DFT results

[DFT (PBEsol)] hexagonal CrMo3C2N2(11-20) in P-6m2, 7.1 Å slab (remark: doubtful): surface energy = 3.10 J/m²
[DFT (LDA)] Ba4Sn3PbS8 in P1: calculated band gap = 1.49 eV
[PET-OMat-S (machine-learned potential)] orthorhombic PdNiSi2 (palladium nickel silicide) in Pmmn: shear modulus (Hill average) = 52.10 GPa, Young's modulus (Hill average) = 140.9 GPa, Poisson's ratio (Hill average) = 0.352, longitudinal speed of sound in a polycrystal = 5.704 km/s, transverse speed of sound in a polycrystal = 2.723 km/s, elastic Debye temperature = 387.0 K
[DFT (PBEsol)] rhombohedral ScInO3 (scandium indium oxide) in R-3, (0001) surface plane, 9.6 Å slab: surface energy = 1.21 J/m²
[DFT (PBEsol)] monoclinic In2Ga3AlAs6 (indium gallium aluminum arsenide) in Cm (remark: doubtful: the gap is so narrow that the bands may be inverted): mean electron effective mass = 0.02 electron masses
[PW91] pyrite FeS2 in Pa-3, (001) surface, 10.7 Å film (remark: doubtful: it includes the strain energy of another functional's geometry): surface energy = 1.08 J/m²
[r²SCAN+rVV10] LiPbOI in C2/m, (010) surface, 4.1 Å film: electron affinity = 2.05 eV
[RPBE] lonsdaleite-type Sn(0001), d_slab = 15.4 Å, hydrogen termination (remark: doubtful): density of states within about 0.2 eV of the Fermi level = 0.022 states/eV per atom
[DFT (PBEsol)] monoclinic ordered Ta0.5Nb1.5VC3 in C2/m, neutral C self-interstitial, supercell size: 36 atoms, reference: pure elements: formation energy = 3.18 eV
[DFT (PBEsol)] rhombohedral MgZn2O3 (magnesium zinc oxide) in R3, neutral Mg vacancy (site 1 of 2), supercell size: 24 atoms, reference: pure elements: formation energy = 8.21 eV
[PBE+D3(BJ)] trigonal ordered InSe0.5S0.5 in P-3m1: volume = 27.6 Å³ per atom
[DFT (PBE)] Mg3ZnO4 in C2/m, N substituting for O (next to 5 Mg and 1 Zn), 6.25% N: net spin moment of the cell = 1 μB, largest spin moment on one atom = 0.380 μB
[SevenNet-l3i5 (machine-learned potential)] trigonal ordered Hg0.5Zn0.5Se in P3m1: shear modulus (Hill average) = 15.80 GPa, Young's modulus (Hill average) = 42.64 GPa, elastic constant C11 = 65.83 GPa, elastic constant C12 = 38.20 GPa, elastic constant C13 = 32.33 GPa, elastic constant C33 = 89.66 GPa
[DFT (PBEsol)] alpha-cristobalite SiO2(100) in P4_12_12, 10.1 Å slab: electron affinity = 4.77 eV [experiment: SiO2 (amorphous): electron affinity = 0.9 eV (300 K, approximate)]
[DFT (PBEsol)] monoclinic MgGeO3(100) in C2/m, 12.4 Å slab: calculated smallest direct gap = 3.146 eV [experiment: bulk MgGeO3 (Pbca): optical gap = 5.68 eV (polycrystal, 295 K, diffuse reflectance)]
[DFT (PBE)] orthorhombic Na2Si2Se5 in Cmcm, neutral interstitial H atom, supercell size: 36 atoms, reference: pure elements (remark: doubtful: it includes the strain energy of another functional's geometry): formation energy = 2.17 eV
[MACE-MPA-0 (machine-learned potential)] rhombohedral Pt3Pd2 intermetallic in R-3m: bulk modulus = 213 GPa
[DFT (PBEsol)] monoclinic ordered In0.5Ga0.5Sb(010) in Cm, 11.3 Å slab: work function = 4.40 eV
[DFT (PBE)] monoclinic PtNi6 intermetallic in C2/m, (100) surface plane, 10.0 Å slab: net magnetic moment = 0.64 μB per atom
[SCAN] TiO2(B) in C2/m: calculated band gap = 3.18 eV [experiment: band gap = 3.0 eV (TiO2 (B), n-type)]
[PET-MAD-S 1.6 (machine-learned potential)] Hf2ZrSeS5, sheet (remark: doubtful: the cell and its end members may not have kept one structure): energy of mixing from Hf3SeS5 and Zr3SeS5 as such sheets = -0.704 meV/atom
[DFT (PBE)] hexagonal SbVSe4 in P-6m2, Ti replacing vanadium, +2% biaxial strain in the (0001) plane (indexed on the ordered cell), 1 in 4 (remark: doubtful): net spin moment of the cell = 3.442 μB
[DFT (PBEsol)] trigonal In2AlP2As in P3m1: bulk modulus = 69 GPa
[DFT (LDA)] rhombohedral AgTaO3 (silver tantalum oxide) in R-3c: formation energy = -2.24 eV per atom
[DFT (r2SCAN)] 1H-CaAlSi(11-20), 4.2 Å slab (remark: doubtful: it includes the strain energy of another functional's geometry): surface energy = 1.10 J/m²
[DFT (r2SCAN)] trigonal Ga2AlP2As in P3m1: lattice constant a = 3.909 Å, lattice constant c = 9.574 Å
[MACE-MPA-0 (machine-learned potential)] α-Ga2O3 in R-3c: volume = 10.0 Å³ per atom [experiment: Ga2O3 (C2/m): volume = 10.44 Å³/atom (273 K, diffraction)]
[PET-OMat-S (machine-learned potential)] cubic ordered Sn0.125Si0.375Ge0.5 in P-43m: bulk modulus = 63 GPa
[DFT (PBE)] Ni2Cu3 intermetallic, (001) thin film, slab thickness ca. 12 Å, Miller indices {110} in the underlying cubic lattice, Rh substitution at the outermost Cu positions: calculated band gap = 0.00 eV
[DFT (PBE)] In4AlAs5 in Cm, neutral As vacancy (site 1 of 5), 30-atom cell, from the pure elements: formation energy = 2.18 eV
[r²SCAN+rVV10] Zr2N in P42/mnm, (001) surface, 4.9 Å film: work function = 3.45 eV
[DFT (PBEsol)] In2AlPSb2 in Imm2, (010) surface, 6.6 Å film: mean distance to the nearest neighbour = 2.622 Å, distance between the film's outermost nuclei = 5.213 Å, shortest distance between two atoms = 2.451 Å